Simulation summary

Compound	Symmetry	Case	experiment	Method	Remark	Result
cubic ReTe2	Pa-3, cubic	-	-	rev-vdW-DF2	-	atomic volume 23 Å3/atom
trigonal SnSSe	P-3m1, trigonal	-	-	r2SCAN+D3(BJ)	-	bulk modulus K 34 GPa
cubic Mg3CTe	Pm-3m, cubic	biaxially strained by -1.2% in the (001) plane	-	GW (G₀W₀@PBE)	-	calculated minimum direct band gap 1.055 eV
rhombohedral TiBiFe2O6	R3, rhombohedral	under 3 GPa pressure	-	DFT (PBE)	-	atomic volume 12 Å3/atom
bcc Al	-	-	Al (Fm-3m): volume 16.60 Å³/atom (diffraction)	DFT (PBEsol)	-	atomic volume 17 Å3/atom
orthorhombic K2TeOF4	Cmcm, orthorhombic	under 3 GPa pressure	-	HSE06@PBE	-	calculated electronic band gap 6.4 eV
tetragonal Li2CdSiS4	I-4, tetragonal	-	-	PET-OMat-S (machine-learned potential)	-	atomic volume 21 Å3/atom
orthorhombic LuInO3	Pnma, orthorhombic	-	-	HSE03	-	calculated electronic band gap 3.7 eV
Sc2F3Cl3	P-6m2	-	-	BLYP	doubtful: it includes the strain energy of another functional's geometry	formation energy from the elements -2.6 eV per atom
hexagonal SiO2	P6222, hexagonal	biaxially strained by +1% in the (10-10) plane	unstrained SiO2 (high quartz (hexagonal, called α in source), P6222): density 2.533 g/cm³ (high-temperature form); unstrained SiO2 (β-quartz, P6222): a = 4.999, c = 5.459 Å	DFT (r2SCAN)	-	length of lattice vector c 5.600 Å; volumetric mass density 2.410 g/cm³; mean NN distance 1.612 Å; shortest O–neighbor distance in the first coordination shell 1.611 Å; maximum distance from O to its first-shell neighbors 1.615 Å; ε_⊥ (normal to the (10-10) plane) -1.038 %
tetragonal Hf2ZrSiO8	I-4m2, tetragonal	lattice fixed to that of Hf2TiSiO8	-	DFT (PBE)	-	electron effective mass 0.65 mₑ
orthorhombic PHF2	P212121, orthorhombic	biaxially strained by +1% in the (001) plane	-	r2SCAN+D3(BJ)	-	cell parameter a 4.310 Å; b-axis length 6.158 Å; length of lattice vector c 7.488 Å; volumetric mass density 2.339 g/cm³; mean NN distance 1.508 Å; shortest F–neighbor distance in the first coordination shell 1.600 Å
trigonal PbZnSSe	P3m1, trigonal	under 4 GPa pressure	-	DFT (PBE)	-	atomic volume 27 Å3/atom
SnTiMoS6	Cm	-	-	DFT-LDA	-	calculated electronic band gap 0.0 eV
rhombohedral Sb2Se3	R-3m, rhombohedral	-	Sb2Se3 (Pnma): volume 27.09 Å³/atom (diffraction)	DFT-LDA	-	atomic volume 26 Å3/atom
trigonal MgHg2Zn5Te8	P3m1, trigonal	-	-	PET-MAD-S 1.6 (machine-learned potential)	-	atomic volume 31 Å3/atom
spinel CoNi2S4	Fd-3m	+2.4% biaxial strain in the (001) plane	-	DFT (r2SCAN)	-	density of states within about 0.4 eV of the Fermi energy 0.530 states/eV per atom; elastic strain energy 12.23 meV per atom; average in-plane stress (tensile positive) 5.247 GPa
orthorhombic TiSi	Cmmm, orthorhombic	-	-	PW91	-	density of states within about 0.2 eV of the Fermi energy 0.582 states/eV per atom; average v_F 4.382 10⁵ m/s
orthorhombic RuNbO4	Cmmm, orthorhombic	biaxially strained by +1.2% in the (001) plane	-	DFT (PBE)	-	net magnetic moment μ 0.2 μB/atom
trigonal Re2SSe2Te	P3m1, trigonal	-	-	PBE+D3(BJ)	-	volumetric mass density 9.767 g/cm³; mean NN distance 2.509 Å; cell parameter a 3.244 Å; length of lattice vector c 12.87 Å; average distance from the Re site to its 6 nearest neighbors 2.547 Å
orthorhombic Cd2SSe	I212121, orthorhombic	biaxially strained by +1% in the (001) plane	-	DFT (r2SCAN)	-	maximum distance from S to its first-shell neighbors 2.566 Å; ε_⊥ (normal to the (001) plane) -1.503 %
ZrMoSe4	P-6m2	on the lattice of ZrMoS4	-	rev-vdW-DF2	-	mean NN distance 2.581 Å; average distance from the Se site to its 3 nearest neighbors 2.581 Å
cubic Co	Im-3m, cubic	-	Co (P63/mmc): band gap 0 eV (a metal, no gap)	MS2	-	calculated electronic band gap 0.0 eV
ZrTiV4Si12	P2	-	-	RPBE	-	calculated electronic band gap 0.0 eV
SnO2	-	2D sheet	-	DFT (PBE)	-	in-plane ⟨Y_2D⟩ 108.0 N/m
Fe2Co4InPb	R-3m	-	-	DFT (r2SCAN)	-	largest on-site spin moment 3.090 μ_B
NiAs-type MoN	-	-	MoN (phase not stated): band gap 0 eV (a metal, no gap)	DFT (r2SCAN)	-	calculated electronic band gap 0.0 eV
V6PN2	P-31m	-	-	DFT (PBEsol)	-	formation energy from the elements -0.8 eV per atom
PbZnSe2	-	2D sheet, strained +4.5% along both in-plane axes	-	PET-OMat-S+D3(BJ) (machine-learned potential)	-	wavenumber of the lowest-lying optical phonon at the Brillouin zone centre (negative if imaginary) 20.14 cm-1
monoclinic W5Mo3	P2, monoclinic	under 16 GPa pressure	-	PET-MAD-S 1.6 (machine-learned potential)	-	atomic volume 15 Å3/atom
HfTaSiGe	Pmn21	-	-	DFT (r2SCAN)	-	density of states within about 0.2 eV of the Fermi energy 0.482 states/eV per atom
rock-salt NbC	Fm-3m, cubic	biaxially strained by +1.6% in the (001) plane	-	DFT (PBEsol)	-	density of states within about 0.2 eV of the Fermi energy 0.373 states/eV per atom; average v_F 7.995 10⁵ m/s; elastic strain energy 12.90 meV per atom; average in-plane stress (tensile positive) 11.66 GPa